DFT results

Calculations on Fe3CoPdIr [P3m1, #156] with PET-OMat-S (machine-learned potential) yield a shear modulus (Hill average) of 33.84 GPa, a Young's modulus (Hill average) of 95.12 GPa, an elastic constant C11 of 255.1 GPa, an elastic constant C12 of 138.6 GPa, an elastic constant C13 of 103.0 GPa and an elastic constant C33 of 309.4 GPa.

With r2SCAN+D3(BJ), we obtain for willemite-type Zn2GeO4 (-2% uniaxial strain along [0001]) a computed smallest direct gap of 2.768 eV. Experiment gives unstrained Zn2GeO4 (R-3) a band gap of 4.68 eV.

Calculations on Co2Cu2In2BiSb [P1, #1] (P1 order with 67% unlike pairs) with r²SCAN yield a density of 9.726 g/cm³, a mean distance to the nearest neighbour of 2.578 Å, a lattice constant a of 6.576 Å, a lattice constant b of 6.630 Å and a lattice constant c of 9.477 Å.

With r²SCAN, we obtain for Ge2Sb2Se5 [P-3m1, #164] a computed band gap of 0.00 eV.

Calculations on 2H delafossite CuCrO2 (+0.75% biaxial strain in the (0001) plane) with LDA yield a magnetic moment of 0.75 μB/atom.

Calculations on MnHgTe2 [R-3m] (spins up-up-down-down) with HSE yield a largest spin moment on one atom of 3.904 μB.

Calculations on Ag4Hg2Si2SeSTe6 [P1, #1] with PBE0 (remark: doubtful) yield a computed smallest direct gap of 1.229 eV.

With MS-B86bl, we obtain for Nb3CrAl2B2 [P3m1, #156] a formation energy of -0.30 eV/atom.

Calculations on NpPd3 [P63/mmc, #194] with GGA-PBEsol yield a volume of 16.9 Å³/atom. In experiments on NpPd3 (Pm-3m), the volume is 17.17 Å³/atom (diffraction).

Calculations on CrMn2Ir [Fm-3m, #225] with rSCAN (remark: doubtful: the run may have ended in a false, metastable or unconverged electronic or spin state) yield a magnetic moment of 2.80 μB/atom.

With GGA-PBEsol, we obtain for Pb2ZrTiO6 [P4mm, #99] a lattice constant a of 3.994 Å, a lattice constant c of 8.412 Å, a density of 8.036 g/cm³ and a mean distance to the nearest neighbour of 2.066 Å.

With GGA-PBEsol, we obtain for C3Si [Imm2, #44] a density of states within about 0.2 eV of the Fermi level of 0.172 states/eV per atom.

With GGA-PBEsol, we obtain for CdZn7S6Se2 [P3m1, #156] an electron effective mass of 0.15 m_e.

With RPA@r2SCAN, we obtain for Ti3SiC [Pm-3m, #221] a formation energy of -0.57 eV/atom.

Calculations on Cu4Zn3 [Immm, #71] (at 2.5 GPa) with HISS yield a computed band gap of 0.00 eV.

With GGA-PBEsol, we obtain for Li8Ge [I4/mmm, #139] a lowest optical phonon at the zone centre (negative if imaginary) of 112.3 cm⁻¹.